Computed values

compound & symmetry & case & method & remark & result & lab value \\
\hline
defect chalcopyrite ZnGa2Te4 & I-4 & - & HSE06@PBE & - & calculated smallest direct gap 1.862 eV & band gap 1.35 eV (defect chalcopyrite, 298 K, structure assignment uncertain) \\
Na$_2$TaNbO$_6$ (sodium tantalum niobium oxide) & R3 & uniaxially strained by +1% along [0001] & PET-OMAD-S (machine-learned potential) & - & energy relative to the unstrained cell 0.642 meV/atom; uniaxial stress, positive in tension 1.695 GPa & - \\
Y$_3$GaN$_4$ (yttrium gallium nitride) & R$\bar{3}$m & - & SevenNet-0 (machine-learned potential) & - & shear modulus (Hill average) 43.96 GPa; Young's modulus (Hill average) 120.6 GPa; elastic constant C11 228.7 GPa; elastic constant C12 141.1 GPa; elastic constant C13 102.4 GPa; elastic constant C33 258.2 GPa & - \\
rocksalt scandium bismuthide & Fm$\bar{3}$m & +1% uniaxial deformation along [111], cell otherwise fixed & PBE & without LO-TO splitting & highest zone-center phonon 178 cm-1 & - \\
GaS & - & sheet & PET-OMAD-S (machine-learned potential) & - & mean in-plane Young's modulus of the sheet 79.19 N/m & - \\
CaHfAs$_2$ (calcium hafnium arsenide) & R$\bar{3}$m & -1% equibiaxial strain in (0001) & PBEsol & - & volume 22 Å³/atom & - \\
Al2B2N3As & Pmm2 & - & PBE & - & lattice constant a 2.821 Å; lattice constant b 3.115 Å; lattice constant c 9.212 Å; density 3.949 g/cm³; mean distance to the nearest neighbour 1.763 Å & - \\
ordered W$_{0.5}$Mo$_{0.5}$Se$_2$ & - & nanosheet, +0.75% in-plane uniaxial strain perpendicular to the shortest lattice vector & PET-MAD-S 1.6 (machine-learned potential) & - & lowest optical phonon at the zone centre (negative if imaginary) 101.1 cm⁻¹ & - \\
LiAuTe (lithium gold telluride) & P6$_3$/mmc & - & PBE+D3(BJ) & doubtful: it relaxed to a cell whose proportions differ from the given one's by over 8% & lowest optical phonon at the zone centre (negative if imaginary) -82.37 cm⁻¹ & - \\
Sc$_2$Ni$_2$SnS (scandium nickel tin sulfide) & R3m & -2% equibiaxial strain in (0001) & LDA & doubtful & density of states within about 0.2 eV of the Fermi level 0.143 states/eV per atom & - \\
rocksalt indium nitride & Fm$\bar{3}$m & - & PBE+rVV10L & - & bulk modulus 166 GPa & bulk modulus 170 GPa \\
cubic cadmium selenide & F$\bar{4}$3m & - & PET-OMat-S+D3(BJ) (machine-learned potential) & - & shear modulus (Hill average) 14.43 GPa; Young's modulus (Hill average) 39.48 GPa; elastic constant C11 60.53 GPa; elastic constant C12 44.40 GPa; elastic constant C44 21.29 GPa; Poisson's ratio (Hill average) 0.368 & CdSe (F-43m): Young's modulus 53 GPa (film, on GaSb (211)B substrate, nanoindentation); CdSe (P63mc): shear modulus 15.3 GPa, Poisson's ratio 0.37 \\